DFT results

Sr2ScTaO6 (C2/m)
functional: PBE
density: 6.137 g/cm³
mean distance to the nearest neighbour: 2.123 Å
lattice constant a: 9.937 Å
lattice constant b: 5.752 Å
lattice constant c: 5.775 Å
β of the conventional cell: 125.4 °

cubic Y2O3 (Ia-3), -1.2% biaxial strain in the (001) plane
functional: r2SCAN
density: 5.083 g/cm³
mean distance to the nearest neighbour: 2.240 Å
shortest distance from Y to its first shell of neighbours: 2.234 Å
longest distance from Y to its first shell of neighbours: 2.334 Å
strain normal to the (001) plane: 1.196 %
experiment: unstrained Y2O3 (bcc, Ia-3): density 5.03 g/cm³

pyrite-type PtSb2 (Pa-3)
functional: LDA
density: 11.00 g/cm³
mean distance to the nearest neighbour: 2.661 Å
lattice constant a: 6.421 Å
mean distance from the Pt site to its 6 nearest neighbours: 2.661 Å
experiment: density 10.964 g/cm³ (300 K), a = 6.43 Å (300 K)

O6 Sn1 Sr2 Zr1 (#123)
functional: PBE
density: 5.656 g/cm³
mean distance to the nearest neighbour: 2.226 Å
lattice constant a: 4.145 Å
lattice constant c: 8.222 Å
mean distance from the Sr site to its 12 nearest neighbours: 2.923 Å

Sn4SSe3 (P4/mmm)
functional: PBEsol
density: 6.063 g/cm³
mean distance to the nearest neighbour: 2.916 Å
lattice constant a: 4.155 Å
lattice constant c: 11.80 Å
mean distance from the Sn site to its 6 nearest neighbours: 2.942 Å

PbTi2SnO6 (P4mm)
functional: r2SCAN
density: 6.463 g/cm³
mean distance to the nearest neighbour: 1.969 Å
lattice constant a: 5.414 Å
lattice constant c: 4.537 Å
mean distance from the Sn site to its 4 nearest neighbours: 2.326 Å

Nb1 Pt2 Y1 (#38)
functional: PBEsol
density: 12.63 g/cm³
mean distance to the nearest neighbour: 2.757 Å
lattice constant a: 4.321 Å
lattice constant b: 3.374 Å
lattice constant c: 10.31 Å
mean distance from the Nb site to its 7 nearest neighbours: 2.819 Å

zinc-blende GaSb (F-43m), +3% biaxial strain in the (001) plane
functional: PBEsol
density: 5.401 g/cm³
mean distance to the nearest neighbour: 2.676 Å
shortest distance from Ga to its first shell of neighbours: 2.676 Å
longest distance from Ga to its first shell of neighbours: 2.676 Å
strain normal to the (001) plane: -2.792 %
experiment: unstrained GaSb (F-43m): density 5.6137 g/cm³ (single crystal, 298 K)

cubic SrSnO3 (#221)
functional: PBE
density: 6.089 g/cm³
mean distance to the nearest neighbour: 2.224 Å
lattice constant a: 4.109 Å
mean distance from the Sr site to its 12 nearest neighbours: 2.905 Å
experiment: SrSnO3 (perovskite, Pnma): density 6.434 g/cm³ (from unit-cell volume)

PbHgSe2 (P-4m2)
functional: PBE
density: 6.570 g/cm³
mean distance to the nearest neighbour: 2.799 Å
lattice constant a: 4.641 Å
lattice constant c: 6.640 Å
mean distance from the Pb site to its 4 nearest neighbours: 2.975 Å

LiBa3Ru2O9 (P63/mmc)
functional: PBE
remark: not the ground state
density: 6.031 g/cm³
mean distance to the nearest neighbour: 2.135 Å
lattice constant a: 5.827 Å
lattice constant c: 14.33 Å
mean distance from the Li site to its 6 nearest neighbours: 2.146 Å
experiment: a = 5.782, c = 14.149 Å (293 K, diffraction)

Ge2 Hf1 O8 Si1 (#3)
functional: PBE
density: 6.804 g/cm³
mean distance to the nearest neighbour: 1.841 Å
lattice constant a: 4.542 Å
lattice constant b: 5.318 Å
lattice constant c: 4.860 Å
β of the conventional cell: 93.81 °

Ge1 Si1 V2 Zr2 (#99)
functional: PBEsol
density: 6.585 g/cm³
mean distance to the nearest neighbour: 2.603 Å
lattice constant a: 3.667 Å
lattice constant c: 7.222 Å
mean distance from the Zr site to its first shell of neighbours: 2.953 Å

Al5 As6 Ga1 (#156)
functional: PBEsol
density: 3.955 g/cm³
mean distance to the nearest neighbour: 2.456 Å
lattice constant a: 4.006 Å
lattice constant c: 19.77 Å
mean distance from the As site to its 4 nearest neighbours: 2.459 Å

bcc Nb
functional: PBEsol
density: 8.842 g/cm³
mean distance to the nearest neighbour: 2.830 Å
lattice constant a: 3.268 Å
mean distance from the Nb site to its 8 nearest neighbours: 2.830 Å
experiment: density 8.57 g/cm³ (at STP), a = 3.3 Å (293 K, X-ray diffraction)

Ge11Sn (P3m1)
functional: r2SCAN
density: 5.322 g/cm³
mean distance to the nearest neighbour: 2.470 Å
lattice constant a: 4.070 Å
lattice constant c: 19.96 Å
mean distance from the Sn site to its 4 nearest neighbours: 2.583 Å